Computed values

| Formula | Symmetry | System | Theory | Remark | Result | measured |
|---|---|---|---|---|---|---|
| NiBe | Pm-3m | - | PBEsol | without LO-TO splitting | highest zone-center phonon 501 cm⁻¹ | - |
| rock-salt InN | Fm-3m | - | PBEsol | - | shear modulus (Hill average) 104.6 GPa; Young's modulus (Hill average) 262.7 GPa; elastic constant C11 287.6 GPa; elastic constant C12 124.7 GPa; elastic constant C44 123.7 GPa; highest zone-centre vibration of the computed cell 479.0 cm⁻¹ | - |
| rock-salt LaS | Fm-3m | - | PBE | - | calculated band gap 0.0 eV | band gap 0 eV (a metal, no gap) |
| zinc-blende AlAs | F-43m | at 1 GPa | PBEsol | - | hole mass (harmonic mean over directions) 0.237 m_e | - |
| NiCu3 | P-6m2 | - | EAM (force field) | - | volume 12 Å³ per atom | - |
| wurtzite ZnO | - | - | PBEsol | without LO-TO splitting | highest zone-center phonon 535 cm⁻¹ | highest zone-centre phonon 552 cm⁻¹ (the silent B1 mode, at 10 K, by inelastic neutron scattering, on a single crystal) |
| VZrC₂ | P-6m2 | - | PBE | - | calculated band gap 0.0 eV | - |
| zinc-blende AlN | - | - | HSE06@PBE | - | calculated band gap 4.6 eV | band gap 5.4 eV (zincblende, 0 K) |
| PtCu₂ | Immm | - | LDA | - | density of states within about 0.2 eV of the Fermi level 0.400 states/eV per atom; mean Fermi velocity 6.610 10⁵ m/s | - |
| MgAgSn | F-43m | - | PBEsol | - | density of states within about 0.2 eV of the Fermi level 0.349 states/eV per atom; mean Fermi velocity 10.03 10⁵ m/s; shear modulus (Hill average) 24.53 GPa; Young's modulus (Hill average) 65.32 GPa; elastic constant C11 89.26 GPa; elastic constant C12 52.36 GPa | - |
| TaMoCN | P3m1 | - | AM05 | - | volume 10 Å³ per atom | - |
| LiI | Fm-3m | - | SCAN | - | formation energy -1.5 eV per atom | formation enthalpy -270.41 kJ/mol, or -1.4013 eV/atom (298.15 K) |
| HfZr2C3 | I4/mmm | - | PBEsol | - | volume 13 Å³ per atom | - |
| hexagonal close-packed Zn | - | at 8 gigapascals | r2SCAN | doubtful | mean Fermi velocity 15.23 10⁵ m/s | - |
| MgAuSn | P6₃mc | keeping the YAuSn lattice | PBEsol | - | resistivity times mean free path, ρλ (along c) 8.901 10⁻¹⁶ Ω m² | - |
| zinc-blende GaP | - | biaxially strained by -1.5% in the (001) plane | GW (G₀W₀@PBEsol) | - | calculated smallest direct gap 2.823 eV | unstrained GaP (F-43m): smallest direct gap 2.8 eV |
| Mg₂FeH₆ | Fm-3m | - | WC | doubtful: it includes the strain energy of another functional's geometry | formation energy -0.4 eV per atom | formation enthalpy -232.2 kJ/mol |
| B1 MgO | - | - | PBE | - | calculated band gap 4.7 eV | band gap 7.8 eV (direct) |
| TiSiC2 | R3m | +2% uniaxial strain along [1-100] | PBEsol | - | lattice constant a 3.212 Å; lattice constant c 15.92 Å; density 3.547 g/cm³; mean distance to the nearest neighbour 1.929 Å; shortest distance from Si to its first shell of neighbours 1.900 Å; longest distance from Si to its first shell of neighbours 1.943 Å | - |
| CaMg₂Sb₂ | P-3m1 | at 2 gigapascals | GLLB-SC | - | electron effective mass 0.33 electron masses | - |
| BaAg₂As₂ | I4/mmm | keeping the BaPd₂As₂ lattice | PET-OMat-S (machine-learned potential) | - | lowest optical phonon at the zone centre (negative if imaginary) -44.63 cm⁻¹ | - |
| HfO2 | I41/amd | on the lattice of TiO2 | PBEsol | - | lowest optical phonon at the zone centre (negative if imaginary) -177.3 cm⁻¹; mean electronic relative permittivity 4.275; long-wavelength refractive index (mean over directions) 2.067 | unstrained HfO2 (phase not stated): electronic permittivity 4 (refractive index squared), refractive index 1.95 (infrared) |
| CsCl-type RuGa | - | at 3 gigapascals | PBEsol | - | volume 13 Å³ per atom | RuGa (Pm-3m) at ambient pressure: volume 13.64 Å³/atom (diffraction) |
| Cd4Se3S | P-43m | - | PBEsol | - | volume 27 Å³ per atom | - |
| YScAlN₃ | P3m1 | biaxially strained by -2% in the (0001) plane | SevenNet-l3i5 (machine-learned potential) | - | energy relative to the unstrained cell 11.40 meV/atom; mean in-plane stress, positive in tension -8.092 GPa | - |
| zinc-blende InP | F-43m | - | GFN1-xTB (tight binding) | - | volume 27 Å³ per atom | volume 25.03 Å³/atom (diffraction) |
| GaBAs₂ | P-4m2 | biaxially strained by +1% in the (001) plane | RPBE | - | calculated band gap 0.6 eV | - |
| rock-salt BaSe | Fm-3m | at 2 GPa | PBEsol on HSE06 bands + SOC | - | electron mobility at 300 K (mean over directions) 46.84 cm²/(V s) | - |
| CsCl-type ZrOs | - | - | PET-MAD-S 1.6 (machine-learned potential) | - | longitudinal speed of sound in a polycrystal 4.530 km/s; transverse speed of sound in a polycrystal 2.372 km/s; elastic Debye temperature 304.2 K | - |
| ordered Ge₀.₇₅Si₀.₂₅ | P3m1 | biaxially strained by -3% in the (0001) plane | PBE+D3(BJ) | - | volume 21 Å³ per atom | - |
| Zr₂NbCN₂ | I4mm | - | PBEsol | - | calculated band gap 0.0 eV | - |
| CaMg₂As₂ | P-3m1 | at 4 gigapascals | PBEsol | - | lattice constant a 4.256 Å; lattice constant c 6.847 Å; density 3.688 g/cm³; mean distance to the nearest neighbour 2.669 Å; shortest distance from As to its first shell of neighbours 2.594 Å; longest distance from As to its first shell of neighbours 2.969 Å | CaMg2As2 (Al2CaSi2 type, P-3m1) at ambient pressure: a = 4.34, c = 7.13 Å (X-ray diffraction), density 3.4 g/cm³ (X-ray density) |